DFT results

AlAs4Ga2In (Amm2, orthorhombic) by HSE06 -> ΔEf -0.45 eV atom⁻¹
GeSi5N8 (F-43m) by RS-DDH -> calculated band gap 5.19 eV
AuIn2SnBi (P3m1) by OFR2 -> V/N 26.7 Å3/atom
Mo3Ta (P4/mmm, tetragonal) by LDA -> calculated band gap 0.00 eV
MgPt (P4/mmm, tetragonal) by r²SCAN+SOC -> average DOS within approximately ±0.2 eV of the Fermi level 0.219 states/eV per atom
AgAl2CuO4 (P-3m1, trigonal), (2,2) superlattice by r2SCAN -> V/N 10.5 Å3/atom
AuAl6Si2 (P-62m) by HISS -> calculated band gap 0.00 eV
In2Al2As3P (Pmm2) by GW (G₀W₀@r²SCAN) -> calculated minimum direct band gap 1.793 eV
S3ScY (R3c, rhombohedral) by r²SCAN+D3(BJ)-ATM -> hole effective mass (harmonic mean over directions) 0.568 m₀
Cl6Na3Sc (R-3, rhombohedral) by LDA -> V/N 23.2 Å3/atom
BeMn3Te4 (P3m1) by PBEsol+SOC (remark: not the ground state) -> net magnetization 1.86 μ_B/atom
Ga3PAs2 (I-4m2) by PBE0 -> calculated minimum direct band gap 2.336 eV
ScNbO4 (I41/a), on the lattice of YNbO4 by r2SCAN -> calculated minimum direct band gap 3.827 eV; vs measured: unstrained ScNbO4 (monoclinic wolframite-type, P2/c): band gap = 4.8 eV (powder, UV-vis diffuse reflectance)
Br2INbO (C2, monoclinic) by r2SCAN -> hole effective mass (harmonic mean over directions) 1.714 m₀
Sc3Rh2Ag (P4/mmm) by PBEsol -> C44 51.15 GPa, ħω_p (directional average) 4.684 eV, ab-plane unscreened plasma frequency 4.478 eV, ħω_p,c 5.071 eV, mean ρ0 × λ over crystal directions 12.32 10⁻¹⁶ Ω m², basal-plane ρλ 12.87 10⁻¹⁶ Ω m²
AuMgNNi2 (P4/mmm, tetragonal) by HSE06 -> ΔEf -0.22 eV atom⁻¹
SSe5Sn7Te (R3m, rhombohedral), same cell size and shape as Ge7SSe5Te by PBEsol -> average DOS within approximately ±0.4 eV of the Fermi level 0.156 states/eV per atom
KLiZnO2 (P3m1) by PET-OMAD-S (machine-learned potential) -> K0 72 GPa
CdO3Zn2 (Cmc2_1, orthorhombic) by PBEsol -> ΔEf -1.30 eV atom⁻¹
Fe2NiTe3 (R-3c, rhombohedral) by SevenNet-0 (machine-learned potential) -> K0 88 GPa
ScZr4 (I4/m, tetragonal) by HSEsol -> average DOS within approximately ±0.2 eV of the Fermi level 1.159 states/eV per atom
Cu2ScGaSe4 (I-42m) by MACE-MPA-0+D3(BJ) (machine-learned potential) -> ΔEf -0.69 eV atom⁻¹
AsRhTe (P2_13, cubic), same cell size and shape as RhAsSe by r2SCAN -> min. optical phonon freq. at Γ (imag. as negative) 112.8 cm-1, birefringence (ne − no) 0.000
VInBiF6 (P3) by PBEsol -> ΔEf -2.17 eV atom⁻¹